Simulation summary

## HgSTe<sub>4</sub>Zn<sub>4</sub> (space group R3m, No. 160)
HSE06 results
calculated electronic band gap: 0.70 eV

## stannite CdCu<sub>2</sub>SiTe<sub>4</sub>, Te-site Se, substituted fraction x = 1/16
PET-OMat-S (machine-learned potential) results
substitution energy E<sub>sub</sub>: -0.30 eV

## rock-salt MnN (space group Fm-3m)
LDA results
remark: not the ground state
density of states within about 0.4 eV of the Fermi energy: 0.717 states/eV per atom
spin polarisation in the vicinity of the Fermi level: -7.08 %
maximum spin magnetic moment on a single atom: 2.770 μ_B
experimental value: MnN (theta-MnN, tetragonally distorted NaCl type, I4/mmm): ordered moment 3.3 μB (for Mn, 300 K, neutron powder diffraction)

## GdSI (space group Pmmn), sheet, 2 layers
HSEsol results
conduction band minimum below the vacuum level: 3.93 eV

## Nb<sub>7</sub>Pt (space group R-3m, No. 166), neutral missing Nb atom (site 3 of 3), Pt-rich case, periodic cell with 32 atoms
PET-MAD-S 1.6 (machine-learned potential) results
defect formation energy: 2.69 eV

## OY<sub>4</sub> (space group Pm-3m, No. 221), O-site F, substituted fraction x = 1/8
optPBE-vdW results
remark: doubtful: it includes the strain energy of another functional's geometry
substitution energy E<sub>sub</sub>: 0.73 eV

## Hf<sub>5</sub>NiRu<sub>4</sub> (space group P4/mmm, No. 123)
r²SCAN results
calculated electronic band gap: 0.00 eV

## InRh<sub>2</sub>Zr<sub>2</sub> (space group P4/mbm, No. 127)
r²SCAN results
density of states within about 0.2 eV of the Fermi energy: 0.596 states/eV per atom

## Ti2Mo2N3 (space group I4/mmm)
vdW-DF3-opt1 results
density of states within about 0.2 eV of the Fermi energy: 0.391 states/eV per atom

## GeMg<sub>2</sub>O<sub>8</sub>Si<sub>2</sub> (space group C2/m, No. 12)
MACE-MPA-0 (machine-learned potential) results
mean atomic volume: 10.9 Å³ per atom

## AlCo<sub>2</sub>Si<sub>2</sub> (space group P-3m1, No. 164), Al-site vanadium, substituted fraction x = 1/6
HSEsol results
density of states within about 0.4 eV of the Fermi energy: 0.179 states/eV per atom

## AlAu<sub>2</sub>Pd<sub>2</sub> (space group I4/mmm, No. 139), Al-site Sn, substituted fraction x = 1/5
r2SCAN+D3(BJ) results
substitution energy E<sub>sub</sub>: 1.51 eV

## B-O<sub>5</sub>V<sub>2</sub>, vanadium-site Re, substituted fraction x = 1/8
r²SCAN results
remark: doubtful
substitution energy E<sub>sub</sub>: 2.49 eV

## AgO<sub>3</sub>Pd (space group Cmmm, No. 65), O-site C (3-fold site), substituted fraction x = 1/18
LDA results
density of states within about 0.4 eV of the Fermi energy: 0.376 states/eV per atom

## AsAuBi (space group P2<sub>1</sub>3, No. 198), (001) face, 6.6-Å-thick slab
r²SCAN results
⟨d<sub>NN</sub>⟩: 2.636 Å
vertical distance between the film's topmost and bottommost nuclei: 5.425 Å
separation of the closest pair of atoms: 2.565 Å

## Li4CaSb2 (space group R-3m), (11-20) surface, 9.3 Å film
PBEsol results
conduction band minimum below the vacuum level: 2.95 eV

## GeOSc (space group P4/nmm, No. 129), O-site Cl, substituted fraction x = 1/8
AM05 results
density of states within about 0.4 eV of the Fermi energy: 0.213 states/eV per atom

## Au3Ag7 (space group C2/m)
r²SCAN results
unit-cell edge length a: 14.76 Å
cell parameter along the b axis: 4.093 Å
unit-cell parameter c: 5.856 Å
mass density: 12.89 g/cm³
⟨d<sub>NN</sub>⟩: 2.891 Å
lattice parameter β (conventional cell): 101.4 deg

## GaI<sub>4</sub>Na<sub>3</sub> (space group I4/mmm, No. 139), (100) face, 12.8-Å-thick slab
MACE-MPA-0 (machine-learned potential) results
surface energy σ: 0.08 J m⁻²

## Cu<sub>7</sub>GaSi<sub>2</sub> (space group I4/mmm, No. 139), (100) face, 5.9-Å-thick slab
PBEsol results
density of states within about 0.2 eV of the Fermi energy: 0.319 states/eV per atom

## BeCuGaSe<sub>3</sub> (space group Cm, No. 8), (010) face, 5.7-Å-thick slab
HSE06 results
conduction band minimum below the vacuum level: 4.05 eV

## GaIn<sub>3</sub>Se<sub>3</sub>Te (space group Cm, No. 8)
SOGGA11 results
calculated widest band gap in the vicinity of the Fermi level: 0.620 eV
calculated E<sub>gap</sub> (HOMO-LUMO): 0.620 eV

## AsFeMn<sub>2</sub> (space group F-43m, No. 216)
PBEsol results
unit-cell edge length a: 5.632 Å
mass density: 8.947 g/cm³
⟨d<sub>NN</sub>⟩: 2.439 Å
separation of the closest pair of atoms: 2.439 Å

## Ni<sub>2</sub>ScZr<sub>2</sub> (space group P4/mbm, No. 127)
PBEsol results
formation energy per atom: -0.38 eV per atom